First-principles data

| Formula | Space group | Functional | Formation enthalpy [eV atom⁻¹] | experiment |
|---|---|---|---|---|
| orthorhombic Au1 Rb1 S1 | Cmcm | vdW-DF-cx | -0.8 | - |
| Ca3WO6 | R3 | DFT (r2SCAN) | -3.0 | Ca3WO6 (P21/c): formation enthalpy -2930 kJ/mol (298 K, thermochemical tables) |
| quaternary Heusler MnCoNiSn | - | DFT (r2SCAN) | -0.2 | - |
| tetragonal Dy1 La1 O1 Se2 | P4/nmm | DFT (r2SCAN) | -2.8 | - |
| trigonal Bi1 I6 Y1 | P-31m | DFT (r2SCAN) | -1.1 | - |
| monoclinic Ba2 Fe1 I1 O6 | Cm | DFT (r2SCAN) | -1.8 | - |
| α-TiNBr | Pmmn | rev-vdW-DF2 | -1.5 | - |
| tetragonal K1 N2 Nb1 | P4_12_12 | DFT (r2SCAN) | -1.0 | - |
| tetragonal Ge1 Hf2 Ir2 Se1 | P-4m2 | r2SCAN+rVV10 | -0.9 | - |
| trigonal Cd1 Se2 Zn1 | P3m1 | r2SCAN+rVV10 | -0.8 | - |
| orthorhombic Ge1 Nb2 O10 Sr3 | Cmcm | DFT (r2SCAN) | -3.0 | - |
| Al4P2S3 | Cmc21 | hybrid DFT (HSE06) | -1.0 | - |